DFT results

rVV10 gives Pt3CoIr4Sr8 [R3m, no. 160] a calculated energy gap of 0.00 eV.
DFT (PBEsol) gives Ga3In8 [C2/m, no. 12] (using the In8Sn3 cell parameters) a calculated energy gap of 0.00 eV.
DFT (PBEsol) predicts that CaCu3InS4 [Ama2] has a calculated energy gap of 0.57 eV.
r2SCAN meta-GGA predicts that Zn4GeTeSe4 [I4/m, no. 87] has a calculated energy gap of 0.00 eV.
PBEsol+DMFT gives IrRuMoO6 [P3m1, no. 156] (biaxially strained by -3.6% in the (0001) plane) a calculated energy gap of 0.00 eV.
DFT (PBEsol) predicts that PuSb [Fm-3m, no. 225] (biaxially strained by +0.75% in the (001) plane) has a calculated energy gap of 0.00 eV.
DFT (PBEsol) predicts that HfGeO4 [P21/c] has a calculated energy gap of 2.61 eV.
r2SCAN meta-GGA predicts that Al4Rh3 [R-3m, no. 166] has a calculated energy gap of 0.00 eV.
v2-sregTM gives delta′-Ti2N [I41/amd] a calculated energy gap of 0.00 eV.
HSE06 hybrid DFT gives La5CaS8 [I-4, no. 82] a calculated energy gap of 0.00 eV.
HSE06 hybrid DFT gives Cu8CaBaP4 [C2/m, no. 12] (biaxially strained by +1.5% in the (100) plane) a calculated energy gap of 0.00 eV.
r²SCANh gives CdPb5S3Te3 [P3m1, no. 156] a calculated energy gap of 0.86 eV.
CAM-B3LYP gives HgAg2SiSe4 [I-42m, no. 121] a calculated energy gap of 3.39 eV.
HSE06 hybrid DFT gives Al2GaLa2Ge [P-6m2, no. 187] a calculated energy gap of 0.00 eV.
r2SCAN meta-GGA gives FeMn5Pt6 [C2/m, no. 12] (remark: not the ground state) a calculated energy gap of 0.00 eV.
DFT (PBEsol) gives RuCo4Cu4 [I4/mmm] a calculated energy gap of 0.00 eV.
DFT (PBEsol) gives Ti3MnPd4 [P4/mmm] (-2.4% biaxial strain in the (001) plane) a calculated energy gap of 0.00 eV.
TM predicts that Al4AgIrSc2 [Amm2, no. 38] (biaxially strained by -0.5% in the (010) plane) has a calculated energy gap of 0.00 eV.
HSE06 hybrid DFT gives DyOF [R-3m, no. 166] a calculated energy gap of 0.00 eV.
DFT-LDA gives IrAgCu2Ga4 [P3m1] (on the lattice of IrAgCu2Al4) a calculated energy gap of 0.00 eV.
PBEsol+D3 predicts that Na2LiCa6N3S3 [C2/m] has a calculated energy gap of 0.98 eV.
HSE06+D3 gives C14H18Au2Cl4N2 [C2/m, no. 12] (biaxially strained by +0.75% in the (001) plane) a calculated energy gap of 2.73 eV.
HSE12s gives Zr6C [P-31m, no. 162] a calculated energy gap of 0.00 eV.
MGGAC gives ZrAl2PbO6 [R32, no. 155] a calculated energy gap of 2.25 eV.
HSE06 hybrid DFT predicts that Sc3P2Bi [P63/mmc, no. 194] (uniaxial [0001] strain of -4.5%) has a calculated energy gap of 0.00 eV.
r2SCAN meta-GGA gives AlGaZn2La [Imm2, no. 44] (+1% biaxial strain parallel to (001), zero out-of-plane strain) a calculated energy gap of 0.00 eV.
r²SCAN0 gives NaKCsP [P-3m1, no. 164] a calculated energy gap of 1.89 eV.
In the lab, unstrained HgS (α (cinnabar, hexagonal), P3121) shows a band gap of 2.0 eV. HSE06+D3 predicts that alpha-HgS (shear strain of +4.5% between the [1-100] and [11-20] directions) has a calculated energy gap of 2.52 eV.
HSE06 hybrid DFT gives InRuF6 [R-3m, no. 166] (remark: not the ground state) a calculated energy gap of 1.98 eV.
Measurements on unstrained BaO (Fm-3m) find a band gap of 4.2 eV (single crystal). revM06 predicts that NiAs-type BaO [P63/mmc] (-2.4% biaxial strain in the (11-20) plane) has a calculated energy gap of 5.38 eV.
Measurements on AsS (realgar, P21/c) find a band gap of 2.5 eV. GW (G0W0 from r²SCAN) gives AsS [C2/c, no. 15] a calculated energy gap of 2.39 eV.
In experiments on Al0.6Ga0.4N (alloy, wurtzite, P63mc), the band gap is 4.72 eV (film, 295 K, optical transmission). DD-RSH-CAM predicts that Al3Ga2N5 [Imm2, no. 44] (shear strain of +6.75% between the [001] and [100] directions) has a calculated energy gap of 4.88 eV.